First-principles data

1. δ3-MoN: hybrid DFT (HSE06) cell volume per atom 10 Å³/atom; vs observed: volume = 10.01 Å³/atom (diffraction)
2. Fe₂B₂O₅ (No. 2): B3LYP E_form -2.2 eV per atom